Q: What does MACE-MPA-0 (machine-learned potential) give for rhombohedral Zn5Cd2BeS8 [R3m, No. 160]?
A: The elastic stiffness coefficient c44 is 21.58 GPa, the polycrystalline Poisson's ratio ν (Hill average) is 0.325, the longitudinal wave velocity of the polycrystalline aggregate is 4.984 km s⁻¹, the polycrystalline transverse sound velocity is 2.540 km s⁻¹ and the Debye characteristic temperature from elastic data is 307.8 K.

Q: What does DFT-r2SCAN give for orthorhombic WVZr [Imma, No. 74]?
A: The electron-phonon coupling parameter is 0.450 and the electron mean free path at 300 K is 3.322 nm.

Q: What does r2SCAN+SOC give for D1a Ni4W?
A: The mean atomic volume is 11.4 Å3/atom.
Experiment gives Ni4W (I4/m) a volume of 11.67 Å³/atom (diffraction).

Q: What does DFT-r2SCAN give for tetragonal AgCaF4 [I4/mcm, No. 140]?
A: The lattice parameter a is 5.504 Å, the c is 10.87 Å, the ρ_calc is 4.519 g/cc and the average nearest-neighbour interatomic distance is 2.144 Å.
When it is measured, a = 5.493, c = 10.86 Å (KBrF4 type).